First-principles data

formula & space group & case & theory & result & experiment \\
\hline
RhAuSn₂ intermetallic & P-3m1, trigonal & - & r²SCAN & lattice constant a 4.161 Å; c-axis length 5.511 Å & - \\
CaCuIn₂ intermetallic & Cmcm, orthorhombic & - & MACE-MPA-0 (machine-learned potential) & volume per atom 22.7 Å3/atom & volume = 22.09 Å³/atom (diffraction) \\
AlGa₃S₄F₄ & P3m1, trigonal & - & HSE06+D3 & enthalpy of mixing ΔH_mix from the P3m1 end members GaSF and AlSF 0.270 meV atom⁻¹ & - \\
β-USi2 & P6/mmm & (11-20) surface, 4.0 Å film & SevenNet-0 (machine-learned potential) & E_surf 1.22 J m-2 & - \\